Al4Ga4As7Sb [Pm]
functional: GGA-PBE
calculated smallest direct gap: 0.463 eV

Hf2SnBaO6 [P4/mmm]
functional: vdW-DF-cx
calculated smallest direct gap: 3.124 eV

Al2SbAs [P3m1], with the lattice vectors of Ga2SbAs
functional: GGA-PBE
calculated smallest direct gap: 0.257 eV

Zn2CdMg3O6 [P3m1]
functional: HSE03
calculated smallest direct gap: 2.059 eV

SnGaAlCd3O8 [Cm], -2% equibiaxial strain in (010)
functional: HSE06@PBE
calculated smallest direct gap: 2.252 eV

GeSi7 [P-43m], +1% uniaxial deformation along [111]
functional: GW (G0W0@PBE)
calculated smallest direct gap: 0.835 eV

cubic cesium germanium iodide
functional: HSE06@PBE
remark: doubtful: differences from other cells or methods may come from unequal k-meshes, smearings or other settings
calculated smallest direct gap: 1.093 eV
lab value: CsGeI3 (R3m): band gap 1.6 eV

bismuth selenochloride [Pnma], at a pressure of 6 GPa
functional: PBE0@PBE
calculated smallest direct gap: 2.621 eV

ZrSn2S6 [C2/m], -2.25% biaxial strain in the (001) plane
functional: DFT-LDA
calculated smallest direct gap: 1.104 eV

rock-salt MgSe [Fm-3m]
functional: HSE03
calculated smallest direct gap: 3.416 eV
lab value: MgSe (zinc blende, F-43m): band gap 4.05 eV (300 K)

GeSi3O8 [Immm], at a pressure of 8 GPa
functional: GW (G0W0@PBE)
calculated smallest direct gap: 7.019 eV

fluorite MgF2 [Fm-3m]
functional: PBE0
calculated smallest direct gap: 9.799 eV
lab value: MgF2 (P42/mnm): band gap 12.4 eV (reflectance)